GGA-PBEsol run on SnHfPb₂O₆ (I4/m) finished: volume = 14 Å3/atom
SevenNet-0 (machine-learned potential) run on PtPd₂Co₂Fe₅ (Amm2) finished: volume = 13 Å3/atom
GGA-PBEsol run on K₃VO₄ (tripotassium vanadate) (I-42m) finished: volume = 20 Å3/atom [experimental value: volume = 17.82 Å³/atom (diffraction)]
GGA-PBEsol run on Ru₃Ta (Pm-3m) finished: volume = 14 Å3/atom
PET-OMAD-S (machine-learned potential) run on HAlO2 (Pmn21), at 5 GPa finished: volume = 7 Å3/atom [experimental value: HAlO2 (Pmn21) at ambient pressure: volume = 7.05 Å³/atom (diffraction)]
GGA-PBEsol run on Mo₃WN₄ (Fmm2), -0.8% uniaxial strain along [010] finished: volume = 10 Å3/atom
PET-MAD-S 1.6 (machine-learned potential) run on B2 CoAl (Pm-3m) finished: volume = 11 Å3/atom
GGA-PBEsol run on Cu₂Ni₂Rh (I4/mmm) finished: volume = 11 Å3/atom